DFT results

Within GGA-PBE, Be<sub>4</sub>CoC (Cmcm, no. 63) is found to have a V/N of 7.7 Å3/atom.
Within r²SCAN, Ag<sub>3</sub>Sc (Pm-3m, no. 221) (without spin polarization) is found to have a V/N of 18.6 Å3/atom.
Within HSE06+D3, zirconium(IV) selenide (P-3m1, no. 164) is found to have a V/N of 23.8 Å3/atom.
KNiGe (P4/nmm) was studied in r²SCAN+rVV10, where its V/N equals 28.1 Å3/atom.
Li3AsF6 (C2/m) was studied in r²SCAN, where its V/N equals 11.7 Å3/atom.
lead(II) tungstate (P3<sub>1</sub>21, no. 152) was studied in GGA-PBE, where its V/N equals 22.4 Å3/atom. Experiment gives PbWO4 (I41/a) a volume of 14.89 Å³/atom (diffraction).
Within r²SCAN, CuTaS3 (P21/m) is found to have a V/N of 20.5 Å3/atom. When CuTaS3 (Pnma) is measured, the volume is 19.80 Å³/atom (diffraction).
Tc<sub>2</sub>MnSrO<sub>6</sub> (Pmc2<sub>1</sub>, no. 26) was studied in r²SCAN+U, where its V/N equals 11.6 Å3/atom.
Within r²SCAN, Ca2VWO6 (P21/c) is found to have a V/N of 11.5 Å3/atom.
Within r²SCAN, BiLiGeO<sub>4</sub> (I-4, no. 82) is found to have a V/N of 12.4 Å3/atom.
BiCs (P4<sub>1</sub>22, no. 91) was studied in GGA-PBE, where its V/N equals 71.7 Å3/atom.
Within r²SCAN+U, Mo<sub>2</sub>HgF<sub>6</sub> (Fm-3m, no. 225) is found to have a V/N of 16.2 Å3/atom.
Within r²SCAN, Re<sub>2</sub>HfBa<sub>3</sub>O<sub>9</sub> (P-3m1, no. 164) is found to have a V/N of 13.6 Å3/atom.
Within r²SCAN+rVV10, calcite-type cadmium(II) carbonate is found to have a V/N of 11.3 Å3/atom. As measured, it has a volume of 11.39 Å³/atom (diffraction).
RhTaGe (Pnma, no. 62) was studied in r²SCAN, where its V/N equals 15.2 Å3/atom.
Al<sub>3</sub>Zn<sub>5</sub>Mn<sub>8</sub> (I4/mmm, no. 139) was studied in r²SCAN, where its V/N equals 14.2 Å3/atom.
Co<sub>2</sub>NbB (P2<sub>1</sub>/c, no. 14) was studied in r²SCAN, where its V/N equals 10.8 Å3/atom.
Within r²SCAN+U, ZnFeRuO4 (Imma) is found to have a V/N of 10.9 Å3/atom.
Er<sub>7</sub>P<sub>2</sub>Se<sub>6</sub> (Fm-3m, no. 225) was studied in r²SCAN, where its V/N equals 23.9 Å3/atom.
Ti<sub>5</sub>Ga<sub>2</sub>N<sub>3</sub> (R-3m, no. 166) was studied in r²SCAN, where its V/N equals 12.2 Å3/atom.
Within r²SCAN, potassium tetrafluoropalladate(II) (I4/mmm, no. 139) is found to have a V/N of 18.2 Å3/atom.
Within GGA-PBE, Ho2CuGe4O12 (P-1) is found to have a V/N of 13.6 Å3/atom. Experiment gives Ho2CuGe4O12 (P-1) a volume of 13.06 Å³/atom (diffraction).
Within r²SCAN, ZrPbO<sub>4</sub> (P-42<sub>1</sub>m, no. 113) is found to have a V/N of 12.4 Å3/atom.
Within r²SCAN, SrNb2V2O11 (Cm) is found to have a V/N of 14.8 Å3/atom.
Within GGA-PBE, Ga<sub>6</sub>ZnZr<sub>2</sub> (Pmmm, no. 47) (without spin polarization) is found to have a V/N of 17.6 Å3/atom.
FeMnSb (P4/nmm, no. 129) was studied in r²SCAN+rVV10, where its V/N equals 17.3 Å3/atom.
Within HSE06+D3, CuCsSe (Cmcm, no. 63) is found to have a V/N of 31.9 Å3/atom.
Within GGA-PBE, BeLi<sub>2</sub>GeO<sub>4</sub> (Pc, no. 7) is found to have a V/N of 9.7 Å3/atom.
Within GGA-PBE, Gd2MgZn (Fm-3m) is found to have a V/N of 25.6 Å3/atom.
Within r²SCAN, CdTiB<sub>2</sub>O<sub>6</sub> (R-3, no. 148) is found to have a V/N of 10.1 Å3/atom.
Within r²SCAN, CuNaCl<sub>3</sub> (Pnma, no. 62) is found to have a V/N of 21.0 Å3/atom.
Within r²SCAN, Pd<sub>4</sub>Cu<sub>2</sub>LaO<sub>8</sub> (I4/mmm, no. 139) is found to have a V/N of 14.7 Å3/atom.